First-principles data

Crystal & Space group & Case & lab value & Theory & Remark & Result \\
\hline
orthorhombic Ni$_3$Si$_2$ & Cmcm & - & - & r²SCAN & - & net spin moment 0.00 μ_B/atom \\
orthorhombic Cu$_2$O$_4$Sr$_3$ & Cmcm & - & - & r²SCAN & - & volume 15.0 Å³ per atom \\
NbPTe3Se & P1 & - & - & r2SCAN+rVV10 & - & density 5.67 g/cc; energy relative to competing phases 82 meV/atom; cohesive energy per atom 3.79 eV atom⁻¹; electronic density of states at the Fermi level N(E$_F$) 0.29 per eV per atom \\
cubic Nb$_7$Sb$_8$Te$_6$ & Im$\bar{3}$m & - & - & r²SCAN & - & shear modulus μ 66 GPa; Young's modulus E 163 GPa \\
orthorhombic AgK$_4$S$_4$Tl & I222 & - & - & an optimally tuned hybrid with spin-orbit coupling & - & calculated bandgap energy 3.20 eV \\
Sc2WMn6 & I41/amd & - & - & GGA-PBEsol & - & largest site-resolved magnetic moment 0.66 μB; spontaneous magnetization 0.36 T; magnitude of the spin polarization at the Fermi level 33 %; energy of the lowest non-ferromagnetic order relative to the ferromagnetic state 9 meV per magnetic atom \\
orthorhombic AgFeO$_2$ & Pna2$_1$ & - & AgFeO2 (R-3m): volume = 12.39 Å³/atom (diffraction) & a learned potential, on a structure that the potential relaxed and DFT didn't & - & volume after relaxation with a machine-learning interatomic potential instead of DFT 13.82 Å³ per atom; MLIP formation energy (MLIP-relaxed structure, no DFT relaxation) -1.064 eV atom⁻¹; ΔE$_{MLIP}$ vs. competing phases (MLIP-relaxed, not DFT-relaxed) 96 meV/atom \\
monoclinic BaBiF$_7$Zn & P2$_1$/c & - & - & r²SCAN & - & calculated bandgap energy 5.24 eV \\
monoclinic Ag$_2$SbZn & P2/m & - & - & r2SCAN+rVV10 & - & density 8.60 g/cc; energy relative to competing phases 40 meV/atom; cohesive energy per atom 2.70 eV atom⁻¹; electronic density of states at the Fermi level N(E$_F$) 0.25 per eV per atom \\
cubic Ba$_3$Hf$_2$O$_{12}$Re$_2$Sr & Pn$\bar{3}$m & (110) slab & - & r²SCAN & may be polar & surface energy per unit area 1.79 J/m2 \\
monoclinic N$_2$Sc$_4$Zr & P2$_1$/m & - & - & r²SCAN & - & enthalpy of formation -1.24 eV atom⁻¹ \\
monoclinic Gd$_2$O$_3$ & - & - & Gd2O3 (Ia-3): volume = 15.70 Å³/atom (diffraction) & r²SCAN & - & volume 14.5 Å³ per atom \\
tetragonal K$_8$Nb$_4$O$_{24}$Os$_3$Ta & P4/mmm & - & - & r²SCAN & - & enthalpy of formation -2.30 eV atom⁻¹ \\
gamma''-FeN & - & - & - & GGA-PBEsol & - & density 6.38 g/cc; energy relative to competing phases -158 meV/atom; electronic density of states at the Fermi level N(E$_F$) 0.62 per eV per atom \\
wurtzite MgTe & P63mc & - & volume = 33.00 Å³/atom (diffraction) & r2SCAN+rVV10 & - & volume 33.4 Å³ per atom \\
Sr2Mg3O5 & C2/m & - & - & r²SCAN & - & calculated bandgap energy 4.21 eV \\
monoclinic CoPb$_4$Pd$_5$Se$_4$ & P2/m & - & - & r²SCAN & - & volume 21.4 Å³ per atom \\
Fe3Ni2Cu3 & P4mm & - & - & r²SCAN & - & volume 11.5 Å³ per atom \\
orthorhombic AgLa$_3$O$_5$ & Pbcm & - & - & r²SCAN & - & calculated direct gap E$_g$^dir 2.70 eV \\
tetragonal FeLi$_2$O$_4$V & I$\bar{4}$m2 & - & - & r2SCAN+U & - & net spin moment 0.00 μ_B/atom \\
trigonal AlFO$_2$Sr & P3 & - & - & r²SCAN & - & calculated direct gap E$_g$^dir 5.31 eV \\
rhombohedral HfMgZn$_2$ & R3m & - & - & r²SCAN & the magnetic order is undecided & largest site-resolved magnetic moment 0.64 μB; spontaneous magnetization 0.13 T; magnitude of the spin polarization at the Fermi level 4 %; energy of the lowest non-ferromagnetic order relative to the ferromagnetic state 1 meV per magnetic atom \\
Ir2SiO7 & P21 & - & - & r2SCAN+rVV10 & - & enthalpy of formation -1.39 eV atom⁻¹ \\
monoclinic N$_2$O$_9$Ti$_2$ & C2/m & - & - & r2SCAN+U+rVV10 & - & volume 13.6 Å³ per atom \\